DFT results

TiWRuC in P63mc
functional: GGA-PBEsol
incompressibility: 270 GPa

ZnSiN2 in R3m, +4.5% biaxial strain in the (11-20) plane
functional: GGA-PBEsol
incompressibility: 115 GPa

rhombohedral MgGeS₃ in R-3, rhombohedral
functional: PET-OMAD-S (machine-learned potential)
incompressibility: 76 GPa

rhombohedral KYS₂ in R-3m, rhombohedral
functional: GGA-PBEsol
incompressibility: 47 GPa

α-alane (AlH₃), +1.5% biaxial strain in the (0001) plane
functional: GGA-PBEsol
incompressibility: 32 GPa
experimental value: AlH3 (R-3c): bulk modulus = 40 GPa (synchrotron powder XRD under pressure)

TaW2Ti in Pmmm
functional: GGA-PBEsol
incompressibility: 236 GPa

zinc-blende GaSb in F-43m, cubic
functional: GGA-PBEsol
incompressibility: 52 GPa
experimental value: bulk modulus = 56 GPa (polycrystal, 298 K)

Pt in Fm-3m
functional: GGA-PBEsol
incompressibility: 290 GPa
experimental value: bulk modulus = 278 GPa (compressibility)

CsK3F4 in Pm-3m
functional: GGA-PBE
incompressibility: 26 GPa

orthorhombic CuAl₂ in Cmcm, orthorhombic
functional: PET-OMAD-S (machine-learned potential)
incompressibility: 97 GPa
experimental value: CuAl2 (I4/mcm): bulk modulus = 113.4 GPa (4.2 K, ultrasonic pulse-echo)

4H-Au in P63/mmc
functional: PET-OMat-S (machine-learned potential)
incompressibility: 132 GPa
experimental value: Au (fcc, Fm-3m): bulk modulus = 171 GPa (298 K, from elastic constants)

SnSb in Fm-3m, on the lattice of SnAs
functional: PBE+rVV10L
incompressibility: 129 GPa

trigonal TaNb₂CN₂ in P3m1, trigonal
functional: PET-MAD-S 1.6 (machine-learned potential)
incompressibility: 263 GPa

orthorhombic TiAl₂ in Cmcm, orthorhombic
functional: PET-OMAD-S (machine-learned potential)
incompressibility: 98 GPa

face-centered cubic Li
functional: GGA-PBEsol
incompressibility: 14 GPa
experimental value: Li (Im-3m): bulk modulus = 11.6 GPa (isothermal)

trigonal AuCuAl₂ in P3m1, trigonal
functional: r²SCAN
incompressibility: 119 GPa